LAK predicts that Pb4GeSi7 in P3m1 has a DOS near E_F (about ±0.4 eV) of 0.313 states/eV per atom.
AM05 predicts that GaTaO4 in Pnc2 (remark: doubtful: it includes the strain energy of another functional's geometry) has a relative energy E_rel (reference: P2/c ordering) of 23.61 meV atom⁻¹.
PBEsol+SOC predicts that hexagonal americium triiodide (AmI3) in #176 has a net magnetic moment μ of 1.43 μB per atom.
r2SCAN+D3(BJ) predicts that alpha-nitrogen (N) (0.5 GPa) (remark: doubtful: the pseudopotential, basis or grid may have caused an error) has an average volume per atom of 18.1 Å³ per atom.
HSE predicts that cubic MgTaIr2 in #225 has a calculated bandgap of 0.00 eV.
MS-B86bl predicts that tetragonal Ca2Au4GaGe3 in #115 has a DOS near E_F (about ±0.2 eV) of 0.390 states/eV per atom.
GGA-PBEsol gives Pb2ZnWO6 in Fm-3m (on the lattice of Ba2ZnWO6) a calculated minimum direct energy gap of 2.681 eV.
SevenNet-l3i5 (machine-learned potential) predicts that tetragonal MgZn4STe4 in #119 has a formation energy per atom of -0.59 eV atom⁻¹.
GGA-PBEsol predicts that NbCoSi in F-43m has an average volume per atom of 14.4 Å³ per atom.
rev-vdW-DF2 gives Cu4AlInS6 in Cm (+2% uniaxial strain along [001], other dimensions held) a DOS near E_F (about ±0.4 eV) of 0.542 states/eV per atom.
DD-r2SCANH predicts that tetragonal C4H8I4Sn in #114 ((110) in-plane biaxial strain of +1%) has a calculated minimum direct energy gap of 5.645 eV.
HSE gives tetragonal Mn4Co5 in #139 a net magnetic moment μ of 2.68 μB per atom.
r²SCAN gives tetragonal TaNbCo3Al3 in #99 (under biaxial strain of +2% in the (001) plane, other dimensions fixed) an average nearest-neighbor distance of 2.514 Å, a shortest Ta–X distance (X in the first shell) of 2.431 Å and a largest Ta–ligand distance in the first coordination shell of 2.431 Å.
rev-vdW-DF2 predicts that orthorhombic Al5Cd in #51 has a DOS near E_F (about ±0.4 eV) of 0.381 states/eV per atom.
HSE gives hexagonal WTiCrC3 in #187 (P-6m2 site ordering, fraction of unlike pairs = 0%) (remark: doubtful: it includes the strain energy of another functional's geometry) a relative energy E_rel (reference: P3m1 ordering) of 1.685 meV atom⁻¹.
r²SCAN gives tetragonal strontium lanthanum aluminate (SrLaAlO4) in #107 a CBM effective mass of 0.67 m₀.
rev-vdW-DF2 predicts that WS2 in P-6m2 (+1.5% biaxial strain in the (0001) plane, other dimensions held) has a calculated bandgap of 1.01 eV. Experimentally, WS2 (P-6m2) has an optical gap of 2.01 eV (film, 1 layer, A exciton absorption peak).
PBEsol+DMFT predicts that tetragonal TiAuTl2 in #123 has a maximum dynamically screened moment of a d shell in the paramagnetic state of 0.346 μB, a max. d-shell μ_inst of 1.740 μB and a quasiparticle mass enhancement of 1.308.
rVV10 predicts that rhombohedral VS2H in #160 has a CBM effective mass of 1.03 m₀.
PET-MAD-S 1.6 (machine-learned potential) gives orthorhombic SrAg2SiTe4 in #23 (remark: without LO-TO splitting) an ω_max(Γ) of 350 1/cm.
PET-OMat-S (machine-learned potential) gives orthorhombic In2Al3As4Sb in #44 a formation energy per atom of -0.30 eV atom⁻¹.
GGA-PBEsol predicts that BiSbO4 in I41/amd has a hole eff. mass (directional harmonic avg.) of 0.700 m₀, a modulus of rigidity (Hill average) of 34.40 GPa, a modulus of elasticity (Hill average) of 93.89 GPa, an elastic constant C11 of 188.5 GPa and an elastic constant C12 of 47.17 GPa.
GGA-PBEsol gives Pt3Tl7 in Im-3m (on the lattice of Pt3In7) (remark: doubtful) a DOS near E_F (about ±0.4 eV) of 0.286 states/eV per atom.
PET-MAD-S 1.6+D3(BJ) (machine-learned potential) gives trigonal Zr2SnS6 in #164 an average volume per atom of 22.8 Å³ per atom.
SevenNet-l3i5 (machine-learned potential) gives trigonal YZrTaO6 in #163 a lowest optical phonon frequency at Γ (imaginary shown as negative) of 60.55 1/cm.
r²SCAN gives orthorhombic Sr2Bi2Se7 in #74 a DOS near E_F (about ±0.4 eV) of 0.278 states/eV per atom.
WC predicts that orthorhombic BaSr3O3 in #46 (remark: doubtful: it includes the strain energy of another functional's geometry) has a relative energy E_rel (reference: R3m ordering) of 3.820 meV atom⁻¹.
WC predicts that monoclinic PbMg2SeTe2 in #8 (lattice parameters set to PbCd2SeTe2 values) has a calculated minimum direct energy gap of 2.003 eV.
r²SCAN predicts that trigonal Pb2Sn4Se5Te in #156 has a lattice parameter along the a axis of 4.329 Å, a unit-cell edge length c of 21.47 Å, a ρ_calc of 6.730 g/cm^3 and an average nearest-neighbor distance of 2.981 Å.
MACE-MPA-0 (machine-learned potential) predicts that cubic TiTaFeCo in #216 has a formation energy per atom of -0.26 eV atom⁻¹.
GGA-PBEsol predicts that BaAu2AlGa in Pmm2 has an average volume per atom of 22.0 Å³ per atom.
LDA gives HfIr5Al4 in P4/mmm (remark: doubtful: it includes the strain energy of another functional's geometry) a formation energy per atom of -0.93 eV atom⁻¹.